Calculated properties

We ran GGA-PBEsol on K2S2O5 (space group P21/m) and found that its formation energy is -1.66 eV per atom. As measured, it has a formation enthalpy of -1534 kJ/mol, or -1.766 eV/atom (298.15 K, National Bureau of Standards evaluation of thermochemical measurements).
We ran r2SCAN meta-GGA on CsRbAu2SSe (space group Pm) and found that its volume is 37.4 Å³ per atom.
We ran GGA-PBEsol on the (010) facet of Al2 Ba1 Mg1 Si1 (space group Imm2) (9.2 Å film) (remark: doubtful) and found that its density of states within about 0.2 eV of the Fermi level is 0.586 states/eV per atom.
When the neutral Bi self-interstitial (Bi_{i}) in Bi3 Sb1 Sn3 (space group P-1) (28-atom cell, from the pure elements) is calculated with optB88-vdW (remark: doubtful: it includes the strain energy of another functional's geometry), the formation energy is 2.56 eV.
When Br3 K1 Tl2 (space group Immm) is calculated with PET-OMat-S (machine-learned potential), the lowest optical phonon at the zone centre (negative if imaginary) is 28.03 cm⁻¹.
We ran HSE06 hybrid DFT on the (100) surface of Pd4Ag3Ga (space group I4/mmm) (10.4 Å film) (remark: doubtful: it includes the strain energy of another functional's geometry) and found that its surface energy is 1.06 J/m².
We ran PBEsol+D3 on the (0001) surface of Sn (space group P63/mmc) (22.7 Å film, hydrogen-capped) and found that its work function is 4.25 eV.
We ran HSE06 hybrid DFT on neutral antisite Sr on the Hf sublattice (Sr_{Hf}) in Ba2 Hf2 O7 Sr1 (space group I4/mmm) (24-atom cell, from the pure elements) (remark: doubtful: it includes the strain energy of another functional's geometry) and found that its formation energy is 10.98 eV.
When the (10-10) facet of Ag2 La1 Mg1 (space group P6_3/mmc) (12.5 Å film) is calculated with GGA-PBEsol, the density of states within about 0.2 eV of the Fermi level is 0.900 states/eV per atom.
We ran rVV10 on the (0001) facet of Pt2 Te1 (space group P6_3/mmc) (17.4 Å film) and found that its work function is 5.23 eV.
We ran GGA-PBEsol on Pt replacing Ni (Pt_{Ni}) in marcasite-type nickel diselenide (1 in 8) and found that its substitution energy is 0.21 eV.
We ran GGA-PBEsol on Mg2ZnO3 (space group Cmc21) and found that its theoretical band gap is 2.49 eV.
We ran r2SCAN meta-GGA on the (11-20) surface of SrVZnF6 (space group P312) (10.8 Å film) and found that its magnetic moment is 0.33 μB per atom.
When a neutral Cl vacancy (V_{Cl}) (site 4 of 6) in MoNCl3 (molybdenum nitride trichloride) (space group P-1) (40-atom cell) is calculated with r2SCAN meta-GGA (remark: doubtful: the result may have an error that comes from the set-up or the analysis), the largest spin moment on one atom is 0.319 μB.
When the (110) facet of Pt4 Ta1 (space group I4/m) (13.3 Å film) is calculated with HSE06 hybrid DFT, the density of states within about 0.2 eV of the Fermi level is 0.676 states/eV per atom.
When K1 Na1 O2 Tl2 (space group Cm) is calculated with SevenNet-l3i5 (machine-learned potential) (remark: without LO-TO splitting), the highest zone-center phonon is 322 cm⁻¹.
We ran r²SCAN-L on Pb replacing Al (Pb_{Al}) in Al2 Pd1 (space group Fm-3m) (3.12% Pb) (remark: doubtful) and found that its density of states within about 0.4 eV of the Fermi level is 0.338 states/eV per atom.
We ran r²SCAN+rVV10 on I replacing Te (I_{Te}) in Ag1 Ni2 Te3 (space group P-3m1) (1 in 18) (remark: doubtful: it includes the strain energy of another functional's geometry) and found that its substitution energy is -0.11 eV.
When the (001) surface of V3Zn2N (space group P4132) (8.1 Å film) is calculated with PET-OMAD-S (machine-learned potential), the surface energy is 2.74 J/m².
We ran GGA-PBEsol on Rb1 Sc5 Se4 Te4 (space group Cm) and found that its volume is 27.8 Å³ per atom.
When O3 V1 Zn1 (space group Cmcm) is calculated with r2SCAN meta-GGA (remark: doubtful), the electron effective mass is 1.85 electron masses.
When the (110) facet of Fe4 Pd5 (space group I4/mmm) (11.3 Å film) is calculated with HSE06 hybrid DFT (remark: doubtful: the cells may be in different spin or electronic states, so their differences needn't come from the stated change), the density of states within about 0.2 eV of the Fermi level is 0.299 states/eV per atom, the spin polarisation near the Fermi level is -17.11 % and the largest spin moment on one atom is 3.565 μB.
We ran DFT-LDA on Mn replacing Fe (Mn_{Fe}) in Fe1 Ir1 V6 (space group Pm-3) (1 in 4) (remark: doubtful: it includes the strain energy of another functional's geometry) and found that its substitution energy is 0.28 eV.
When Bi1 Co1 Sb1 Y6 (space group P-6) is calculated with SOGGA11, the density of states within about 0.4 eV of the Fermi level is 1.196 states/eV per atom and the energy of mixing from Y6CoBi2 and Y6CoSb2 in the P-62m structure is -0.226 meV/atom.